Simulation summary

[LDA] Pb₃CdTe₄ in Imma, orthorhombic, -2.4% biaxial strain in the (100) plane, other dimensions held: energy relative to the unstrained cell = 17.30 meV/atom, mean in-plane stress, positive in tension = -4.049 GPa
[optB88-vdW] 3R-WS₂ in R3m, rhombohedral, at 1.5 GPa: volume = 17.8 Å³ per atom [measured: WS2 (R3m) at ambient pressure: volume 17.74 Å³/atom (diffraction)]